First-principles data

[HSE06] La₄W₆O₂₃F (space group P1̄, No. 2): largest atomic moment = 0.36 μB, magnetisation = 0.00 T, lead of parallel spins over the best other order = -12 meV per magnetic atom
[r²SCAN] Li₇Nb₉O₁₈ (space group Cm, No. 8): volume = 11 Å³/atom
[BEEF-vdW] K₃Pd₈Hg (space group R3m, No. 160): volume = 22 Å³/atom
[r²SCAN] Zn₂TiO₄ (space group P4₁22, No. 91): energy of formation = -2.4 eV/atom; vs observed: formation enthalpy -1649.8 kJ/mol, or -2.4427 eV/atom (tetragonal, 298 K)
[r²SCAN+rVV10] Cs2Sc6GeTe8 (space group P-31m): shear modulus = 20 GPa, Young's modulus = 51 GPa
[r²SCAN] Y₃Ni₂Cu₉ (space group Immm, No. 71): mean energy of a set of vacancies = 1.18 eV
[r²SCAN+rVV10] TlBO₃ (space group Pnma, No. 62): energy of formation = -1.7 eV/atom
[HSE06+D3] Pb₂UO₅ (space group Immm, No. 71): calculated band gap with spin-orbit coupling = 2.96 eV
[r²SCAN] Li₂HfO₃ (space group Cmmm, No. 65): density = 6.30 g/cm³, cohesive energy = 6.01 eV/atom; vs observed: Li2HfO3 (Cc): density 6.54 g/cm³ (directly measured, not X-ray density)
[r²SCAN] Zr₄Ta₄N₁₁ (space group C2/m, No. 12), interstitial He atom (Heᵢ) (remark: in a cell of 38 atoms): binding energy of one added He atom = -0.01 eV, volume that one added He atom takes up = 0.6 Å³
[r²SCAN] CeCoSi (space group Pnma, No. 62): volume = 17 Å³/atom
[r²SCAN] double perovskite Sr₂InTaO₆: net moment = 0.0 μB/atom
[PBE0] WO3 (space group P63cm): volume = 15 Å³/atom; vs observed: WO3 (P21/c): volume 13.24 Å³/atom (diffraction)
[HSE06] Sr₂Al₂O₅ (space group Ima2, No. 46): energy of formation = -3.0 eV/atom
[HSE06] BiAlCl4 (space group R3): calculated band gap = 2.6 eV
[r²SCAN] rock salt InN: calculated least direct gap = 1.27 eV; vs observed: InN (P63mc): band gap 0.7 eV (300 K, direct)
[a learned potential, on a structure that the potential relaxed and DFT didn't] HfTaB2C (space group R3m): volume by a learned potential, on a structure that it relaxed and DFT didn't = 10.35 Å³ per atom, formation energy by a learned potential, on a structure that it relaxed and DFT didn't = -0.903 eV per atom, energy above rivals by a learned potential, on a structure that it relaxed and DFT didn't = 37 meV per atom
[r²SCAN] GaTaO4 (space group I41md), (100) surface: surface energy = 0.9 J/m2
[GW (G₀W₀@r²SCAN)] LaLuS₃ (space group Pnma, No. 62), start: r²SCAN: calculated band gap = 4.0 eV
[r²SCAN] Hf2C (space group R-3m): net moment = 0.0 μB/atom
[r²SCAN] ordered Ta₀.₅Nb₀.₅Pt₂ (space group C2/m, No. 12): volume = 16 Å³/atom
[r²SCAN] Tm₃YS₆ (space group R3, No. 146) (remark: 4f moments left out): net moment = 0.0 μB/atom
[r²SCAN+rVV10] NaSiBO₄ (space group I4̄, No. 82): bulk modulus = 105 GPa
[HSE06] PaO(BO₃) (space group Amm2, No. 38): calculated band gap = 4.9 eV
[r²SCAN] B-type Lu₂Si₂O₇: volume = 12 Å³/atom; vs observed: Lu2Si2O7 (C2/m): volume 12.51 Å³/atom (293 K, diffraction)
[r²SCAN] CoIrGa₂ (space group P4/mmm, No. 123): energy of formation = -0.3 eV/atom
[HSE06] Na3ErI6 (space group C2) (remark: 4f levels left out): calculated least direct gap = 4.46 eV, calculated band gap with spin-orbit coupling = 4.04 eV
[r²SCAN] Zr₃TaN₄ (space group R3̄m, No. 166): density = 9.10 g/cm³, energy above competing phases = 98 meV/atom, cohesive energy = 7.23 eV/atom, states at Fermi level = 0.34 per eV per atom
[rev-vdW-DF2] Zr₂TeI₂ (space group P6̄2c, No. 190): energy of formation = -0.9 eV/atom
[r²SCAN] Cu₂Ti₃O₇(110) surface (space group P1̄, No. 2): adsorption energy of H2O on a metal or metalloid ion = -0.95 eV, adsorption energy of CO on a metal or metalloid ion = -1.03 eV, adsorption energy of CO on a metal or metalloid ion less that of H2O = -0.08 eV
[r²SCAN+rVV10] tetragonal inverse spinel Mg₂SnO₄(001) surface: surface energy = 1.6 J/m2
[revTPSS] BiCuS (space group Pnma): energy of formation = -0.1 eV/atom